First-principles data

r2SCAN gives ordered Cd₀.₂₅Hg₀.₅Mg₀.₂₅S₀.₂₅Se₀.₇₅ [Pm, no. 6] a crystallographic density D_x of 6.071 g/cm3, a nearest-neighbor distance averaged over all atoms of 2.576 Å, a unit-cell edge length a of 6.989 Å, a cell length b of 4.276 Å, a lattice parameter c of 7.386 Å and an angle between the a and c axes of the conventional cell of 90.21 deg.

In the lab, ZnO2 (Pa-3) shows a band gap of 4.6 eV (nanostructure, optical absorption). mTASK predicts that pyrite-type zinc peroxide has a calculated bandgap of 3.9 eV.